Simulation summary

Within r2SCAN, La₆AsP₃Se₂ (C2) (biaxially strained by +0.8% in the (100) plane) is found to have an electronic DOS in a window of about ±0.4 eV centered on the Fermi energy of 0.338 states/eV per atom, an E(ε) − E(0) of 1.360 meV/atom and an average in-plane stress (tensile positive) of 0.957 GPa.

When InNbO4 (P2/c) is measured, the volume is 11.96 Å³/atom (diffraction). Within r2SCAN+D3(BJ), InNbO4 (Pnc2) is found to have a volume of 12.1 Å³ per atom.

ScCdSn (Cmcm) was studied in optPBE-vdW, where its theoretical bandgap equals 0.00 eV.

InGaAl₂N₄ (I-42m) ((001)-plane biaxial strain: +2.4%, cell clamped out of plane) was studied in r2SCAN, where its E(ε) − E(0) equals 16.44 meV/atom and its average in-plane stress (tensile positive) equals 9.114 GPa.

Within HSE06, SiGe₄C (P3m1) (under uniaxial strain of +1.5% in the [1-100] direction) is found to have an E(ε) − E(0) of 1.850 meV/atom and a uniaxial stress (tension positive) of 2.116 GPa.

HgPb₄S₅ (R-3m) was studied in PBEsol, where its electron effective mass equals 0.17 m_e.

SrYPt₂Ga₂ (P-3m1) was studied in AM05, where its theoretical bandgap equals 0.00 eV.

CdZn₃SeTeS₂ (Pmm2) was studied in HSE06 (remark: without LO-TO splitting), where its highest-frequency Γ mode without LO–TO splitting equals 304 cm^-1.

BaAg₂SiSe₄ (I222) was studied in PET-OMat-S (machine-learned potential), where its incompressibility equals 31 GPa.

Within LDA, MoWIrNi (Fmmm) (remark: doubtful: it includes the strain energy of another functional's geometry) is found to have a formation energy from the elements of -0.15 eV/atom.

Within r2SCAN+rVV10, graphite (carbon) (P6₃/mmc) (+2.4% shear, axes [11-20] and [0001]) is found to have an E(ε) − E(0) of 0.081 meV/atom and a shear stress component of 0.125 GPa.

Cd₂SnSiN₄ (I-4) was studied in PBEsol, where its volume equals 13.5 Å³ per atom.

Within PBEsol+D3, calcium magnesium silicide (CaMgSi) (F-43m) is found to have a softest optical mode frequency at q = 0 (negative if unstable) of 233.2 cm^-1.

Within HSE06, stannite copper cobalt tin selenide is found to have a net magnetization of 0.00 μB/atom.

Within WC, RbSnInBr₆ (P312) is found to have a formation energy from the elements of -1.14 eV/atom.

Hg₈S₆TeSe (Pm) was studied in LDA (remark: doubtful: it includes the strain energy of another functional's geometry), where its formation energy from the elements equals -0.20 eV/atom.